First-principles data

Formula	Space group	experiment	Functional	Mean atomic volume [Å³/atom]
triclinic C4H5O3F3	P-1	volume = 9.98 Å³/atom (100 K, diffraction)	r2SCAN+rVV10	9